Calculated properties

Within r2SCAN, tetragonal Pd$_{5}$CdS (P4/mmm, No. 123) is found to have a mean atomic volume of 16 Å^3/atom. orthorhombic MgTeO$_{4}$ (Cmmm, No. 65) was studied in r2SCAN, where its mean atomic volume equals 11 Å^3/atom. Within r2SCAN, monoclinic AgAuGeSe$_{3}$ (Cc, No. 9) is found to have a mean atomic volume of 26 Å^3/atom. orthorhombic MgGe (Pnma, No. 62) was studied in r2SCAN, where its mean atomic volume equals 20 Å^3/atom. Within r2SCAN, tetragonal Fe$_{8}$Co$_{3}$Au (P4/mmm, No. 123) is found to have a mean atomic volume of 12 Å^3/atom. monoclinic Be$_{2}$Mn$_{2}$Al$_{3}$Rh$_{5}$Se$_{16}$ (P2/m, No. 10) was studied in r2SCAN, where its mean atomic volume equals 20 Å^3/atom. Within r2SCAN+rVV10, trigonal Ni$_{2}$AlGe$_{2}$ (P3m1, No. 156) is found to have a mean atomic volume of 14 Å^3/atom. Within HSE06, β-triboron silicide is found to have a mean atomic volume of 10 Å^3/atom. Ga4B39N32 (P-3m1) was studied in r2SCAN, where its mean atomic volume equals 10 Å^3/atom. Within r2SCAN, MoRu3Os4 (P-6m2) is found to have a mean atomic volume of 14 Å^3/atom. Within r2SCAN, V6CoAl (Pm-3) is found to have a mean atomic volume of 13 Å^3/atom. Within r2SCAN+rVV10, Si2Te3 (P-31m) is found to have a mean atomic volume of 28 Å^3/atom. rhombohedral Zn$_{2}$Sn$_{3}$Te$_{5}$ (R3m, No. 160) was studied in r2SCAN+rVV10, where its mean atomic volume equals 31 Å^3/atom. cubic PdSi$_{2}$ (Fm$\bar{3}$m, No. 225) was studied in r2SCAN, where its mean atomic volume equals 16 Å^3/atom. trigonal cobalt ditelluride (P$\bar{3}$m1, No. 164) was studied in r2SCAN+rVV10, where its mean atomic volume equals 22 Å^3/atom. When CoTe2 (Pnnm) is measured, the volume is 21.60 Å³/atom (diffraction). trigonal Cu$_{5}$Zn$_{3}$Al$_{3}$ (P3m1, No. 156) was studied in r2SCAN, where its mean atomic volume equals 13 Å^3/atom. orthorhombic Mo$_{3}$C$_{2}$H (Immm, No. 71) was studied in r2SCAN, where its mean atomic volume equals 10 Å^3/atom. orthorhombic Ba$_{2}$HgS$_{3}$ (Pnma, No. 62) was studied in r2SCAN, where its mean atomic volume equals 28 Å^3/atom. Within r2SCAN, orthorhombic K$_{2}$SrBeI$_{4}$Br$_{2}$ (Cmc2$_{1}$, No. 36) is found to have a mean atomic volume of 39 Å^3/atom. rhombohedral Al$_{3}$B (R$\bar{3}$m, No. 166) was studied in r2SCAN, where its mean atomic volume equals 13 Å^3/atom. orthorhombic SrSc$_{2}$S$_{4}$ (Pnma, No. 62) was studied in r2SCAN+rVV10, where its mean atomic volume equals 21 Å^3/atom. As measured, SrSc2S4 (Pnma) has a volume of 21.44 Å³/atom (diffraction). Within r2SCAN+rVV10, monoclinic CuMgInTe$_{3}$ (Cm, No. 8) is found to have a mean atomic volume of 31 Å^3/atom. Within r2SCAN+rVV10, hexagonal HgAl$_{2}$S$_{2}$ (P$\bar{6}$m2, No. 187) is found to have a mean atomic volume of 24 Å^3/atom. Within r2SCAN, triclinic TlLa$_{2}$NbMo$_{2}$O$_{12}$ (P$\bar{1}$, No. 2) is found to have a mean atomic volume of 15 Å^3/atom. tetragonal Ti$_{6}$GaSbH$_{2}$ (P4/mmm, No. 123) was studied in r2SCAN, where its mean atomic volume equals 14 Å^3/atom. SiO2 (I-42d) was studied in r2SCAN, where its mean atomic volume equals 15 Å^3/atom. As measured, SiO2 (P3221) has a volume of 12.56 Å³/atom (diffraction). Within r2SCAN+rVV10, orthorhombic MgAlNOF$_{6}$ (Ima2, No. 46) is found to have a mean atomic volume of 12 Å^3/atom. hexagonal W$_{2}$ReC$_{3}$ (P$\bar{6}$m2, No. 187) was studied in r2SCAN, where its mean atomic volume equals 10 Å^3/atom. beta-bismuth(I) iodide was studied in r2SCAN+rVV10, where its mean atomic volume equals 40 Å^3/atom. In the lab, it shows a volume of 39.78 Å³/atom (diffraction). orthorhombic Cs$_{2}$CdGeO$_{4}$ (Pca2$_{1}$, No. 29) was studied in r2SCAN+rVV10, where its mean atomic volume equals 19 Å^3/atom. Within HSEsol, tetragonal boron nitride (P4$_{2}$/mcm, No. 132) is found to have a mean atomic volume of 11 Å^3/atom. Experiment gives BN (F-43m) a volume of 5.91 Å³/atom (diffraction). tetragonal LiGaSiSe$_{4}$ (I$\bar{4}$, No. 82) was studied in r2SCAN+rVV10, where its mean atomic volume equals 24 Å^3/atom.